Computed values

| Crystal | Space group | Method | Result | experiment |
|---|---|---|---|---|
| VSbO5 | #11 | HSE | calculated smallest direct band-gap energy Eg,dir 4.15 eV; calculated Eg (with SOC) 3.74 eV | - |
| Ba4Sr4Y4Al3SiO17N2F | #1 | HSE | calculated smallest direct band-gap energy Eg,dir 4.24 eV; calculated Eg (with SOC) 4.24 eV | - |
| KNaCaNbAs3 | #62 | HSE | calculated smallest direct band-gap energy Eg,dir 1.49 eV | - |
| NH4Rb4Mn2Cl9 | I-4m2 | HSE | calculated smallest direct band-gap energy Eg,dir 5.31 eV | - |
| Hg2In8SnSe3S13 | R3m | HSE | calculated smallest direct band-gap energy Eg,dir 1.09 eV | - |
| Ba2Zr2TiO8 | #8 | HSE | calculated smallest direct band-gap energy Eg,dir 4.43 eV; calculated Eg (with SOC) 4.17 eV | - |
| beta-silicon triboride | - | HSE | calculated smallest direct band-gap energy Eg,dir 2.22 eV | band gap 2.0 eV (diffuse reflectance) |
| Ba2TaN3 | #15 | HSE | calculated smallest direct band-gap energy Eg,dir 3.01 eV; calculated Eg (with SOC) 2.99 eV | - |
| Zn2NiO4 | #91 | HSE | calculated smallest direct band-gap energy Eg,dir 2.34 eV | - |
| HgZnIn4Se8 | F-43m | HSE | calculated smallest direct band-gap energy Eg,dir 0.96 eV; calculated Eg (with SOC) 0.68 eV | - |
| beryllium tungstate | #216 | HSEsol | calculated smallest direct band-gap energy Eg,dir 6.76 eV; calculated Eg (with SOC) 6.38 eV; crystal density 3.65 g/cm³; formation energy ΔEcp relative to the most competing phases 45 meV atom⁻¹ | - |
| Rb2TlPt3Ir3B7N7Te12 | P3 | HSE | calculated smallest direct band-gap energy Eg,dir 0.44 eV | - |